DFT results

Pb2MgS2Se in P-3m1; PBEsol (remark: without LO-TO splitting); ω_max(Γ) 246 cm-1
Ni2TlS2 in I4/mmm; PET-OMAD-S (machine-learned potential) (remark: without LO-TO splitting); ω_max(Γ) 307 cm-1
KLiSe in P4/nmm; PBEsol (remark: without LO-TO splitting); ω_max(Γ) 370 cm-1
rock-salt NbC in Fm-3m, 2.5 GPa; PET-OMAD-S (machine-learned potential) (remark: without LO-TO splitting); ω_max(Γ) 527 cm-1 [experiment: NbC (Fm-3m) at ambient pressure: zone-centre TO phonon = 17 THz, or 567 cm⁻¹ (zone-centre optical mode, TO and LO not distinguished)]
tetragonal CrB; PBEsol (remark: without LO-TO splitting); ω_max(Γ) 840 cm-1
CdCl2-type CdBr2 in R-3m; PBE+D3(BJ) (remark: without LO-TO splitting); ω_max(Γ) 160 cm-1
alpha-Li2O, biaxial ε_∥ = +2.4%, (111) plane; PBEsol (remark: without LO-TO splitting); ω_max(Γ) 526 cm-1 [experiment: unstrained Li2O (antifluorite, Fm-3m): highest zone-centre phonon = 520 cm⁻¹ (powder, Raman spectroscopy)]
hexagonal LiO in P63/mmc; PBEsol (remark: without LO-TO splitting); ω_max(Γ) 829 cm-1 [experiment: highest zone-centre phonon = 790 cm⁻¹ (powder, Raman)]
ordered Ta0.5Nb0.5 in Pm-3m; PBE (remark: without LO-TO splitting); ω_max(Γ) 189 cm-1
MgCN2 in R-3m; LDA (remark: without LO-TO splitting); ω_max(Γ) 2184 cm-1
breithauptite (NiSb) in P63/mmc; PET-OMat-S (machine-learned potential) (remark: without LO-TO splitting); ω_max(Γ) 255 cm-1
In2NP in R3m; PBEsol (remark: without LO-TO splitting); ω_max(Γ) 485 cm-1
ScAgSn in F-43m; PBEsol (remark: without LO-TO splitting); ω_max(Γ) 204 cm-1
ordered Mg0.5Zn0.5Se in R-3m; SevenNet-l3i5 (machine-learned potential) (remark: without LO-TO splitting); ω_max(Γ) 232 cm-1
LiTlGe in F-43m; PBEsol (remark: without LO-TO splitting); ω_max(Γ) 221 cm-1
ordered Sn0.25Si0.75 in R3m; PET-OMAD-S (machine-learned potential) (remark: without LO-TO splitting); ω_max(Γ) 453 cm-1
WSiC2 in P-4m2; PET-OMAD-S (machine-learned potential) (remark: without LO-TO splitting); ω_max(Γ) 797 cm-1
hcp Hf in P63/mmc; PBEsol (remark: without LO-TO splitting); ω_max(Γ) 102 cm-1
ordered Sn0.5Si0.5O2 in I41/a; PET-OMAD-S (machine-learned potential) (remark: without LO-TO splitting); ω_max(Γ) 881 cm-1
HfPtSi in F-43m; vdW-DF-cx (remark: without LO-TO splitting); ω_max(Γ) 274 cm-1
ordered Ta0.5Nb0.5C in P-3m1; PBE (remark: without LO-TO splitting); ω_max(Γ) 599 cm-1
hexagonal NiTe; PBEsol (remark: without LO-TO splitting); ω_max(Γ) 214 cm-1
WGeC2 in P3m1; PBEsol (remark: without LO-TO splitting); ω_max(Γ) 688 cm-1
rock-salt ZrC in Fm-3m, at 4 GPa; PBEsol (remark: without LO-TO splitting); ω_max(Γ) 456 cm-1 [experiment: ZrC (Fm-3m) at ambient pressure: zone-centre TO phonon = 13 THz (zone-centre optical mode, TO and LO not distinguished)]
BAl2P2As in P3m1; PET-MAD-S 1.6 (machine-learned potential) (remark: without LO-TO splitting); ω_max(Γ) 690 cm-1
TiAgNiAl in P4mm; PBEsol (remark: without LO-TO splitting); ω_max(Γ) 296 cm-1
B2 TiRu, biaxial ε_∥ = +1%, (110) plane; PBEsol (remark: without LO-TO splitting); ω_max(Γ) 228 cm-1
6H-SiC in P63mc, started as P63mc; PBEsol (remark: without LO-TO splitting); ω_max(Γ) 931 cm-1 [experiment: SiC (3C (zinc blende), F-43m): highest zone-centre phonon = 797.5 cm⁻¹ (292 K, FTIR reflectance)]
ω-Ti, 6 GPa; GFN1-xTB (tight binding) (remark: without LO-TO splitting); ω_max(Γ) 298 cm-1
ZrCu2Zn in Fm-3m; PBEsol (remark: without LO-TO splitting); ω_max(Γ) 224 cm-1
zinc-blende ZnS, 1.5 GPa; PBEsol (remark: without LO-TO splitting); ω_max(Γ) 289 cm-1 [experiment: ZnS (F-43m) at ambient pressure: highest zone-centre phonon = 278 cm⁻¹ (at 16 K, by Raman scattering)]
wurtzite BN, biaxial ε_∥ = -1%, (10-10) plane; PBEsol (remark: without LO-TO splitting); ω_max(Γ) 1131 cm-1 [experiment: unstrained BN (hexagonal layered (h-BN), P63/mmc): highest zone-centre phonon = 1365 cm⁻¹ (powder, Raman spectroscopy)]